DFT results

Compound & Space group & System & Theory & Remark & Result & observed \\
\hline
SnCu4SiO8 & P2/m, monoclinic & (001) in-plane biaxial strain of +3% & r2SCAN meta-GGA & doubtful: the average over energy may be far from the value at the Fermi level itself, and can even change the other way & density of states within about 0.4 eV of the Fermi energy 0.514 states/eV per atom & - \\
SnPbSeTe & P4/mmm & +1.5% uniaxial strain along [001] & DFT-LDA & - & energy relative to the unstrained structure 2.759 meV atom⁻¹; uniaxial stress (+ tensile, − compressive) 1.974 GPa & - \\
NaHTeO4 & P21/c & - & PBE0@PBE & - & calculated smallest direct gap 5.057 eV & - \\
Td-WTe2 & - & - & PBE+D3(BJ) & - & a-axis length 3.488 Å; b 6.268 Å; length of lattice vector c 13.57 Å; volumetric mass density 9.832 g/cm3; avg. NN distance r_NN 2.746 Å & a = 3.477, b = 6.249, c = 14.018 Å (single crystal, 113 K, single-crystal X-ray diffraction, on the paper's own axes), density = 9.43 g/cm³ \\